compound	space group	system	theory	remark	result	experiment
HgZn3S3Se	P3m1	-	GLLB-SC	-	conduction-band effective mass 0.15 mₑ	-
CsNaCdO2	C2/m	-	DFT-PBEsol	-	V/N 19.2 Å^3/atom	-
ordered Hf0.2Ti0.8S2	C2/m	-	rMS-RPBEl	doubtful: it includes the strain energy of another functional's geometry	E_form -1.28 eV per atom	-
HfSn2GeO8	Cmmm	-	WC	doubtful: it includes the strain energy of another functional's geometry	E_form -2.07 eV per atom	-
Ca2Ta2O7	Fd-3m	-	DFT-PBEsol	-	lowest ω_opt(Γ) (< 0 if imaginary) 51.69 cm⁻¹; ⟨ε_∞⟩ 4.928; zero-frequency electronic refractive index (directional average) 2.220; signed birefringence (n_ε − n_ω) 0.000	-
Ba4PIBr4	Cm	-	DFT-PBEsol	-	⟨ε_∞⟩ 4.205; zero-frequency electronic refractive index (directional average) 2.051	-
Lu3HfPd4	Cm	+0.8% uniaxial strain along [001]	DFT-r2SCAN	-	longest Lu–neighbour distance in the first coordination sphere 2.994 Å; average transverse strain -0.312 %	-
BeHg2Te3	Cmc2_1	-	DFT-HSE06	-	E_form -0.33 eV per atom	-
LaAgCdSb2	P3m1	+3% shear strain between [11-20] and [1-100]	DD-r2SCANH	-	calculated E_gap 0.62 eV	-
half-Heusler TiPtGe	-	+2% uniaxial strain along [111], other dimensions held	DFT-r2SCAN	-	average distance from each atom to its closest neighbor 2.587 Å; distance from germanium to the closest atom in its first coordination shell 2.588 Å; longest Ge–neighbour distance in the first coordination sphere 2.612 Å	-
SrHN	Cmcm	-	DFT-r2SCAN	-	⟨ε_∞⟩ 3.989; zero-frequency electronic refractive index (directional average) 1.997	-
Mg2MnRuAl2	Cmmm	-	DFT-r2SCAN	-	DOS within ~0.4 eV of E_F 0.472 states/eV per atom; spin polarization near the Fermi level -33.44 %; highest Γ-point phonon frequency of the simulation cell 377.3 cm⁻¹; highest spin moment of any atom 3.461 μB; excess enthalpy over a mechanical mixture of Pmmm MgRuAl and Pmmm MgMnAl -28.66 meV atom⁻¹	-
CoPd5	P-62m	+1.5% biaxial strain in the (10-10) plane	MEAM (force field)	without LO-TO splitting	highest optical phonon frequency at Γ 236 cm⁻¹	-
ordered CaTiSn0.5Si0.5O5	C2	+1.5% biaxial strain in the (010) plane	DFT-HSE06	-	lattice parameter a 6.888 Å; lattice constant b 8.805 Å; c-axis length 7.353 Å; density 3.956 g/cm^3; average distance from each atom to its closest neighbor 1.873 Å; distance from tin to the closest atom in its first coordination shell 1.916 Å	-
Mg3Nb2O8	R-3m	-	DFT-PBEsol	-	E_form -2.72 eV per atom	-
zinc-blende AlN	-	+1.5% biaxial strain in the (001) plane	WC	-	total energy per atom referenced to zero strain 3.521 meV atom⁻¹; average of the two in-plane principal stresses (tension taken as positive) 3.784 GPa	-
BaSb2B2O7	R32	-	DFT-HSE06	-	calculated min. direct gap 4.031 eV	-
Si4C3Ge	Pmm2	-	DFT-HSE06	without LO-TO splitting	highest optical phonon frequency at Γ 800 cm⁻¹	-
Si3C2	Cm	+0.8% biaxial strain in the (001) plane	DFT-PBEsol	-	DOS within ~0.2 eV of E_F 0.149 states/eV per atom; total energy per atom referenced to zero strain 1.278 meV atom⁻¹; average of the two in-plane principal stresses (tension taken as positive) 2.166 GPa	-
PtNi4	I4/m	-1.5% uniaxial strain along [110]	N12	-	DOS within ~0.2 eV of E_F 1.519 states/eV per atom; spin polarization near the Fermi level -74.94 %; highest spin moment of any atom 0.602 μB	-
AuRhO2	P6_3/mmc	-	N12	-	hole conductivity effective mass (directional harmonic mean) 3.544 mₑ; Hill shear modulus 54.07 GPa; VRH Young's modulus 147.6 GPa; c11 252.1 GPa; c12 113.3 GPa	-
ordered BeSiP0.5Sb1.5	C2	-	PET-OMat-S (machine-learned potential)	-	lowest ω_opt(Γ) (< 0 if imaginary) 93.02 cm⁻¹	-
BaZn3Al4	P4/mmm	on the lattice of CaZn3Al4	DFT (LDA)	-	DOS within ~0.2 eV of E_F 0.302 states/eV per atom	-
CuSiO3	Pmma	+3% uniaxial strain along [010]	HSE06+D3(BJ)	not the ground state	V/N 11.4 Å^3/atom	unstrained CuSiO3 (R-3): volume = 15.50 Å³/atom (diffraction)